* LaScSi in I4/mmm: r2SCAN site magnetic moment (max.) 0.25 μB, magnetization 0.15 T, abs((N_↑ − N_↓)/(N_↑ + N_↓)) at E_F 60 %
* CaMn2O4 in Fddd: HSE06 site magnetic moment (max.) 3.27 μB, magnetization 0.00 T, FM stabilisation energy against the most favourable competing order -58 meV per magnetic atom; vs lab value: CaMn2O4 (orthorhombic, Pbcm): ordered moment 3.6 μB (for Mn, 4.2 K)
* MnCr2O4 (manganese chromite) in Fd-3m: r2SCAN site magnetic moment (max.) 3.93 μB, magnetization 0.16 T, FM stabilisation energy against the most favourable competing order -45.3 meV per magnetic atom; vs lab value: saturation moment per atom 0.171 μB (spinel)
* CsMnI3 (cesium manganese iodide) in P6_3/mmc: PBE site magnetic moment (max.) 4.40 μB, magnetization 0.00 T, FM stabilisation energy against the most favourable competing order -46 meV per magnetic atom; vs lab value: ordered moment 3.7 μB (powder, for Mn, neutron diffraction)
* NaLa2NiO6 in R-3: r²SCAN+U site magnetic moment (max.) 0.17 μB, magnetization 0.10 T, abs((N_↑ − N_↓)/(N_↑ + N_↓)) at E_F 100 %, FM stabilisation energy against the most favourable competing order 56 meV per magnetic atom
* RbVMoCl6 in P3m1: r²SCAN+rVV10 site magnetic moment (max.) 2.25 μB, magnetization 0.00 T
* Sr4FeO5 in Pmmm: r²SCAN+rVV10 site magnetic moment (max.) 3.22 μB, magnetization 0.00 T, FM stabilisation energy against the most favourable competing order -109 meV per magnetic atom
* Ac8Co7TeO24 in R-3: r²SCAN+U site magnetic moment (max.) 2.33 μB, magnetization 0.39 T, abs((N_↑ − N_↓)/(N_↑ + N_↓)) at E_F 100 %, FM stabilisation energy against the most favourable competing order 49 meV per magnetic atom
* LiNiO2 (lithium nickelate) in C2/m: r²SCAN+U site magnetic moment (max.) 0.98 μB, FM stabilisation energy against the most favourable competing order -7 meV per magnetic atom
* K2ZnPdF6 in P4/mmm: r2SCAN site magnetic moment (max.) 1.20 μB, magnetization 0.00 T, FM stabilisation energy against the most favourable competing order -371 meV per magnetic atom
* AgTcCl6 in P-1: r2SCAN site magnetic moment (max.) 1.71 μB, magnetization 0.12 T, abs((N_↑ − N_↓)/(N_↑ + N_↓)) at E_F 100 %, FM stabilisation energy against the most favourable competing order 10 meV per magnetic atom
* Pt2RhO4 in P4_2/mmc: r2SCAN (remark: the magnetic order is undecided) site magnetic moment (max.) 0.51 μB, magnetization 0.00 T, abs((N_↑ − N_↓)/(N_↑ + N_↓)) at E_F 0.0 %, FM stabilisation energy against the most favourable competing order -1.1 meV per magnetic atom
* KMn2O4 in P2_1/m: r²SCAN+U site magnetic moment (max.) 3.32 μB, magnetization 0.00 T, FM stabilisation energy against the most favourable competing order -10 meV per magnetic atom
* Li4Mo5O10 in P-1: r²SCAN+U (remark: the magnetic order is undecided) site magnetic moment (max.) 1.64 μB, magnetization 0.11 T, FM stabilisation energy against the most favourable competing order -182 meV per magnetic atom
* Cs2NaCuCl6 in Fm-3m: r2SCAN site magnetic moment (max.) 0.83 μB, magnetization 0.00 T, FM stabilisation energy against the most favourable competing order -19 meV per magnetic atom
* Ba3CuO5 in I4/mcm: r2SCAN site magnetic moment (max.) 1.00 μB, magnetization 0.23 T, abs((N_↑ − N_↓)/(N_↑ + N_↓)) at E_F 100 %, FM stabilisation energy against the most favourable competing order 12 meV per magnetic atom
* LuMn2 in Cmcm: r2SCAN site magnetic moment (max.) 3.58 μB, magnetization 0.01 T, abs((N_↑ − N_↓)/(N_↑ + N_↓)) at E_F 29 %, FM stabilisation energy against the most favourable competing order -259 meV per magnetic atom
* Pb4MnTe5 in P-3m1: r2SCAN site magnetic moment (max.) 4.53 μB, magnetization 0.00 T, FM stabilisation energy against the most favourable competing order -18 meV per magnetic atom
* YNiPt in P6_3/mmc: r2SCAN site magnetic moment (max.) 0.53 μB, magnetization 0.00 T, abs((N_↑ − N_↓)/(N_↑ + N_↓)) at E_F 0.0 %, FM stabilisation energy against the most favourable competing order -4 meV per magnetic atom
* La2MgMnO6 in R-3: r²SCAN+U site magnetic moment (max.) 2.57 μB, magnetization 0.00 T, FM stabilisation energy against the most favourable competing order -4 meV per magnetic atom
* TiSiF6 in R-3: r²SCAN+U site magnetic moment (max.) 1.45 μB, magnetization 0.24 T, FM stabilisation energy against the most favourable competing order 0.0 meV per magnetic atom
* Sc7Mg3Zr2Si8 in P2/m: r2SCAN site magnetic moment (max.) 0.11 μB, magnetization 0.02 T, abs((N_↑ − N_↓)/(N_↑ + N_↓)) at E_F 6 %, FM stabilisation energy against the most favourable competing order 2 meV per magnetic atom
* Mg2Co3O5 in P-1: r²SCAN+U site magnetic moment (max.) 2.61 μB, magnetization 0.73 T, FM stabilisation energy against the most favourable competing order -25 meV per magnetic atom
* MnTi3N3 in P4/mmm: r2SCAN site magnetic moment (max.) 2.55 μB, magnetization 0.00 T, abs((N_↑ − N_↓)/(N_↑ + N_↓)) at E_F 0.0 %, FM stabilisation energy against the most favourable competing order -18 meV per magnetic atom